At the PBE+U level, ZnMn2Ti2O8 (space group Cmce) shows a maximum local spin moment of 3.860 μB.
At the GFN1-xTB (tight binding) level, willemite-II Si3N4 (space group I-43d) (+1% uniaxial strain along [111]) (remark: without LO-TO splitting) shows a highest optical phonon frequency at Γ of 747 cm^-1. In experiments on unstrained Si3N4 (P63/m), the highest zone-centre phonon is 1047 cm⁻¹ (Raman).
According to PET-OMat-S+D3(BJ) (machine-learned potential), Sb₂SeTe₂ (space group R3m) (under uniaxial strain of +2% in the [112̄0] direction) has a strain-induced change in total energy of 1.490 meV/atom and a σ (uniaxial, tension positive) of 0.781 GPa.
At the DFT-PBEsol level, AuCuP (space group P4/nmm) shows a volume of 15.5 Å³/atom.
According to DFT-PBE, orthorhombic PdSi has a volumetric mass density of 7.422 g/cc, a mean NN distance of 2.457 Å, a lattice constant a of 5.618 Å, a length of lattice vector b of 3.459 Å, a lattice parameter c of 6.194 Å and a mean bond length between the Pd site and its 6 nearest neighbours of 2.530 Å. In experiments on it, the density is 7.76 g/cm³ (MnP type) and a = 5.65, b = 3.4, c = 6.15 Å (powder, X-ray diffraction, on the paper's own axes).
At the PBE+D3(BJ) level, a free-standing 2D crystal of Ge₂P₃Si (+1.5% in-plane biaxial strain) shows a computed smallest valence-to-conduction band gap at the same k-point of 1.662 eV.
At the PET-OMat-S (machine-learned potential) level, Al3N2P (space group P3m1) shows a min. optical phonon freq. at Γ (imag. as negative) of 74.45 cm^-1.
At the DFT-r2SCAN level, In2GaAlO6 (space group P-6m2) shows a bulk elastic modulus of 203 GPa.
At the PW91 level, cubic CaMoO₃ (under 6 GPa) shows a density of states N(E) averaged over approximately EF ± 0.2 eV of 0.353 states/eV per atom.
According to DFT-PBEsol, BiInO₃ (space group R3̄) (remark: doubtful) has a lattice parameter c of 14.77 Å.
At the BLYP level, PbMg3S4 (space group R3m) (at 2 GPa) shows a computed energy band gap of 1.55 eV.
At the r2SCAN+rVV10 level, BN (space group P6̄m2) ((0001)-plane biaxial strain: +3%) shows a lattice constant a of 2.577 Å, a lattice parameter c of 6.457 Å, a volumetric mass density of 2.219 g/cc, a mean NN distance of 1.488 Å, a shortest bond length from N to its first coordination sphere of 1.488 Å and a maximum first-shell bond length around nitrogen of 1.488 Å. In the lab, unstrained BN (phase not stated) shows a density of 2.25 g/cm³ (300 K). In the lab, unstrained BN (α-BN, graphite type, P-6m2) shows a = 2.504, c = 6.674 Å.